Simulation summary

Within HSE06, MnS₂ [R-3m] is found to have a calculated band gap of 0.70 eV. Measurements on MnS2 (Pa-3) find a band gap of 2.0 eV (approximate value quoted from Zhou et al.).
Within r2SCAN, BaNi₂Fe₂N₄ [P-1] is found to have a calculated band gap of 0.00 eV.
CdCo₃S₄ [P3m1] was studied in HSE06, where its calculated band gap equals 2.33 eV.
Within r2SCAN, TiNiGe [P3m1] is found to have a calculated band gap of 0.00 eV.